| formula | symmetry | theory | K_0 [GPa] | lab value |
|---|---|---|---|---|
| tungstenite (WS2) | P6_3/mmc, No. 194 | r2SCAN+rVV10 | 62 | bulk modulus = 61 GPa |
| rhombohedral GeTe | - | GGA-PBEsol | 41 | bulk modulus = 36.7 GPa (resonant ultrasound spectroscopy at room temperature) |